Calculated properties

formula & symmetry & system & experiment & functional & result \\
\hline
SrBeSbH & P3m1 & -1.5% uniaxial strain along [0001] & - & SOGGA11 & energy relative to the unstrained cell 0.988 meV/atom; uniaxial stress, positive in tension -0.960 GPa \\
MnGaGe & P4/nmm, #129 & shear strain of +1.5% between the [110] and [001] directions & unstrained MnGaGe (Cu2Sb type, P4/nmm): saturation moment per atom = 0.553 μB & LDA & magnetic moment 0.7 μB/atom \\
Pb₅CdS₅Se & P3m1, #156 & +2% uniaxial strain parallel to [0001] & - & HSE06 & mean transverse strain -0.575 % \\
ScTaC₂ & R3̄m, #166 & - & - & HSE06 & density of states within about 0.2 eV of the Fermi level 0.098 states/eV per atom \\
LaLu₃O₆ & Pmn2₁, #31 & - & - & PBEsol & static dielectric constant 26 \\
Cs₂AgCl₇ & I4/mmm, #139 & +1.6% uniaxial strain parallel to [001] & - & PBEsol & lowest optical phonon at the zone centre (negative if imaginary) 33.96 cm⁻¹ \\
NaO & P6₃/mmc, #194 & under 4.5 GPa & NaO (P-62m) at ambient pressure: volume = 12.40 Å³/atom (diffraction) & AM05 & volume 12 Å³/atom \\
ScSH & P6̄m2, #187 & - & - & HSE06 & formation energy -1.5 eV/atom \\
Ga2S3 & R-3c & - & - & PBEsol & lowest optical phonon at the zone centre (negative if imaginary) 75.63 cm⁻¹; mean lattice thermal conductivity at 300 K 3.332 W/(m K); lattice thermal conductivity across the c axis at 300 K 2.846 W/(m K); lattice thermal conductivity along the c axis at 300 K 4.305 W/(m K); mean lattice thermal conductivity at 300 K with a single isotope of each element 3.348 W/(m K) \\
InGaZnO₄ & R3m, #160 & - & - & r²SCAN & lowest optical phonon at the zone centre (negative if imaginary) 90.06 cm⁻¹; mean lattice thermal conductivity at 300 K 22.30 W/(m K); lattice thermal conductivity across the c axis at 300 K 24.77 W/(m K); lattice thermal conductivity along the c axis at 300 K 17.35 W/(m K); mean lattice thermal conductivity at 300 K with a single isotope of each element 22.77 W/(m K) \\
InB₄NAs₄ & R3m, #160 & - & - & HSE06 & volume 14 Å³/atom \\
Cu₂CdGeSeSTe₂ & Cm, #8 & - & - & LDA & calculated band gap 0.0 eV \\